{"compound": "trigonal Zn₂PtHf₃", "space_group": "P3̄m1", "method": "PET-OMat-S (machine-learned potential)", "elastic stiffness constant C44 [GPa]": 22.66, "VRH Poisson's ratio": 0.405, "longitudinal wave speed cL in a polycrystal [km s⁻¹]": 3.564, "polycrystalline transverse sound velocity [km s⁻¹]": 1.421, "Debye temperature (elastic) [K]": 182.2}
{"compound": "BeCd2S3", "space_group": "I-4m2", "method": "PET-OMAD-S (machine-learned potential)", "elastic stiffness constant C44 [GPa]": 30.30, "VRH Poisson's ratio": 0.340, "longitudinal wave speed cL in a polycrystal [km s⁻¹]": 4.823, "polycrystalline transverse sound velocity [km s⁻¹]": 2.373, "Debye temperature (elastic) [K]": 288.9}
{"compound": "Mg4Pd3In", "space_group": "P4/mmm", "method": "PET-OMAD-S (machine-learned potential)", "remark": "doubtful: it relaxed to a cell whose proportions differ from the given one's by over 8%", "elastic stiffness constant C44 [GPa]": 57.15, "VRH Poisson's ratio": 0.342, "longitudinal wave speed cL in a polycrystal [km s⁻¹]": 4.293, "polycrystalline transverse sound velocity [km s⁻¹]": 2.105, "Debye temperature (elastic) [K]": 274.2}
{"compound": "AgIn3P2Se2", "space_group": "P-4m2", "method": "DFT (LDA)", "elastic stiffness constant C44 [GPa]": 23.36, "VRH Poisson's ratio": 0.359, "longitudinal wave speed cL in a polycrystal [km s⁻¹]": 4.103, "polycrystalline transverse sound velocity [km s⁻¹]": 1.926, "Debye temperature (elastic) [K]": 217.7}
{"compound": "trigonal Hg₅CdS₄Te₂", "space_group": "P3m1", "method": "DFT-PBEsol", "elastic stiffness constant C44 [GPa]": 12.03, "VRH Poisson's ratio": 0.374, "longitudinal wave speed cL in a polycrystal [km s⁻¹]": 3.080, "polycrystalline transverse sound velocity [km s⁻¹]": 1.381, "Debye temperature (elastic) [K]": 152.6}
{"compound": "hexagonal Zn₄AuTi", "space_group": "P6/mmm", "method": "SevenNet-0 (machine-learned potential)", "elastic stiffness constant C44 [GPa]": 20.35, "VRH Poisson's ratio": 0.389, "longitudinal wave speed cL in a polycrystal [km s⁻¹]": 4.289, "polycrystalline transverse sound velocity [km s⁻¹]": 1.831, "Debye temperature (elastic) [K]": 247.9}
{"compound": "cubic InNiPdMg", "space_group": "F4̄3m", "method": "DFT-HSE06", "elastic stiffness constant C44 [GPa]": 68.57, "VRH Poisson's ratio": 0.371}
{"compound": "tetragonal CuPt₅Ag₂", "space_group": "I4/mmm", "method": "DFT-PBEsol", "elastic stiffness constant C44 [GPa]": 92.73, "VRH Poisson's ratio": 0.353, "longitudinal wave speed cL in a polycrystal [km s⁻¹]": 4.305, "polycrystalline transverse sound velocity [km s⁻¹]": 2.054, "Debye temperature (elastic) [K]": 279.1}
{"compound": "hexagonal NbTa₃Hf₂N₆", "space_group": "P6̄m2", "method": "PET-OMAD-S (machine-learned potential)", "elastic stiffness constant C44 [GPa]": 152.5, "VRH Poisson's ratio": 0.270, "longitudinal wave speed cL in a polycrystal [km s⁻¹]": 5.932, "polycrystalline transverse sound velocity [km s⁻¹]": 3.329, "Debye temperature (elastic) [K]": 500.3}
{"compound": "MnGaAl2", "space_group": "I4/mmm", "method": "DFT-HSE06", "remark": "doubtful", "elastic stiffness constant C44 [GPa]": 40.73, "VRH Poisson's ratio": 0.217, "longitudinal wave speed cL in a polycrystal [km s⁻¹]": 5.390, "polycrystalline transverse sound velocity [km s⁻¹]": 3.242, "Debye temperature (elastic) [K]": 423.9}
{"compound": "tetragonal CuTiHf", "space_group": "P4/nmm", "method": "MACE-MPA-0 (machine-learned potential)", "elastic stiffness constant C44 [GPa]": 71.93, "VRH Poisson's ratio": 0.317, "longitudinal wave speed cL in a polycrystal [km s⁻¹]": 4.352, "polycrystalline transverse sound velocity [km s⁻¹]": 2.252, "Debye temperature (elastic) [K]": 290.9}
{"compound": "InCrO2", "space_group": "R-3m", "method": "MACE-MPA-0 (machine-learned potential)", "elastic stiffness constant C44 [GPa]": 28.05, "VRH Poisson's ratio": 0.294, "longitudinal wave speed cL in a polycrystal [km s⁻¹]": 5.810, "polycrystalline transverse sound velocity [km s⁻¹]": 3.140, "Debye temperature (elastic) [K]": 438.7}
{"compound": "cubic RhTi₃", "space_group": "Fm3̄m", "method": "HSEsol", "remark": "not the ground state", "elastic stiffness constant C44 [GPa]": 66.63, "maximum atom-resolved spin moment [μ_B]": 1.557, "VRH Poisson's ratio": 0.294, "longitudinal wave speed cL in a polycrystal [km s⁻¹]": 6.343, "polycrystalline transverse sound velocity [km s⁻¹]": 3.427, "Debye temperature (elastic) [K]": 458.9}
{"compound": "CdHg4Zn3S8", "space_group": "P3m1", "method": "DFT-PBEsol", "elastic stiffness constant C44 [GPa]": 17.27, "VRH Poisson's ratio": 0.360, "longitudinal wave speed cL in a polycrystal [km s⁻¹]": 3.830, "polycrystalline transverse sound velocity [km s⁻¹]": 1.790, "Debye temperature (elastic) [K]": 211.4}
{"compound": "rock-salt cadmium(II) selenide", "system": "pressurized to 0.5 GPa", "method": "DFT-PBEsol", "elastic stiffness constant C44 [GPa]": 25.29, "VRH Poisson's ratio": 0.317, "longitudinal wave speed cL in a polycrystal [km s⁻¹]": 4.012, "polycrystalline transverse sound velocity [km s⁻¹]": 2.075, "Debye temperature (elastic) [K]": 246.0, "measured": "CdSe (P63mc) at ambient pressure: Poisson's ratio 0.37, longitudinal speed of sound 3.57 km/s (single crystal, low temperature, resonant Brillouin scattering), transverse speed of sound 1.54 km/s (single crystal, 300 K, piezoelectrically active shear mode), Debye temperature 182 K"}
{"compound": "hexagonal Ni₃Ti₃GeSi₂", "space_group": "P6̄2m", "method": "PET-OMat-S (machine-learned potential)", "elastic stiffness constant C44 [GPa]": 111.0, "VRH Poisson's ratio": 0.286, "longitudinal wave speed cL in a polycrystal [km s⁻¹]": 6.584, "polycrystalline transverse sound velocity [km s⁻¹]": 3.604, "Debye temperature (elastic) [K]": 502.7}